At the DFT (r2SCAN) level, Ca2Ga2O5 in Ima2 shows a calculated E_gap of 3.0 eV.
At the hybrid DFT (HSE06) level, LaGeSbO6 in P312 shows a calculated E_gap of 5.6 eV.
At the hybrid DFT (HSE06) level, orthorhombic Bi2Se3 in Pnma shows a calculated E_gap of 1.5 eV. Experiment gives Bi2Se3 (tetradymite, R-3m) a band gap of 0.27 eV (298 K).
At the r2SCAN+rVV10 level, Se2O5 in P21/c shows a calculated E_gap of 3.6 eV.
At the hybrid DFT (HSE06) level, PtSSn in Pca2_1 shows a calculated E_gap of 1.0 eV.
According to r2SCAN+rVV10, La3InC in Pm-3m has a calculated E_gap of 0.0 eV.
According to hybrid DFT (HSE06), orthorhombic HfO3Pb in Pbam has a calculated E_gap of 3.9 eV. Experimentally, it has a band gap of 3.4 eV (perovskite, optical measurement).
At the hybrid DFT (HSE06) level, Al5CuSe8 in F-43m shows a calculated E_gap of 1.6 eV.
According to DD-r2SCANH, S2Si in P2_1/c has a calculated E_gap of 4.9 eV.
According to hybrid DFT (HSE06), K2HgSnSe4 in I-42m has a calculated E_gap of 2.4 eV. As measured, K2HgSnSe4 (tetragonal) has a band gap of 2.01 eV.
At the r2SCANh level, Al16CoGa8In7O48 in C2 shows a calculated E_gap of 1.7 eV.
At the r2SCAN+rVV10 level, Ag2Te3Ti in C2/m shows a calculated E_gap of 0.2 eV.
At the G0W0 with spin-orbit coupling level, CsSnSe3 in P-1 shows a calculated E_gap of 2.2 eV.
According to r2SCAN+rVV10, CsDySe3Zn in Cmcm (remark: 4f levels left out) has a calculated E_gap of 2.5 eV.
At the hybrid DFT (HSE06) level, Zr3PtC in Cmcm shows a calculated E_gap of 0.0 eV.
According to DFT (r2SCAN), Mg2O4Ti in Ima2 has a calculated E_gap of 3.2 eV.
According to r2SCAN+rVV10, Cs2P4SnZn3 in Cm has a calculated E_gap of 0.4 eV.
At the DFT (r2SCAN) level, In2Mg4N in I4_1/amd shows a calculated E_gap of 0.0 eV.
At the r2SCAN+rVV10 level, Cu2O4Sr in I4_1/a shows a calculated E_gap of 1.0 eV.
At the GW (G₀W₀@HSE06) level, rhombohedral perovskite AlLaO3 (start: HSE06) shows a calculated E_gap of 6.3 eV. As measured, AlLaO3 (R-3c) has a band gap of 5.6 eV (perovskite).
According to DFT (r2SCAN), La17O36Sn6Ti in P1 has a calculated E_gap of 0.8 eV.
At the an optimally tuned hybrid with spin-orbit coupling level, Al2O6Sr3 in I4/mmm shows a calculated E_gap of 4.8 eV. When Al2O6Sr3 (Pa-3) is measured, the band gap is 6.3 eV.
According to hybrid DFT (HSE06), Ga3Sr5 in I4/mcm has a calculated E_gap of 0.0 eV.
At the hybrid DFT (HSE06) level, half-Heusler LiMgP in F-43m shows a calculated E_gap of 2.1 eV. Measurements on LiMgP (F-43m) find an optical gap of 2.43 eV (taken as a direct gap, at an unstated temperature).